First-principles data

* monoclinic Bi2 O1 S2 in #12: r²SCAN+D3(BJ) calculated bandgap energy 1.66 eV [experimental value: Bi2 O1 S2 (tetragonal layered, CeOBiS2 type, P4/nmm): band gap = 0.99 eV (powder, diffuse reflectance)]
* tetragonal Al2 In1 Ti3(110) surface in #123, 6.1 Å film: r²SCAN+SOC work function 4.16 eV
* orthorhombic Cd4 Hg1 S1 Se4 in #44: PET-OMat-S (machine-learned potential) Hill-averaged shear modulus GH 15.20 GPa, Young's modulus E in the Hill approximation 41.01 GPa, Poisson's ratio (Hill) 0.349, vL (polycrystal) 3.401 km s⁻¹, S-wave velocity of the polycrystalline material 1.639 km s⁻¹, Debye temperature from elastic constants 178.0 K
* monoclinic Ag1 As1 O3(110) surface in #12, 12.2 Å film: HISS calculated smallest direct gap 3.101 eV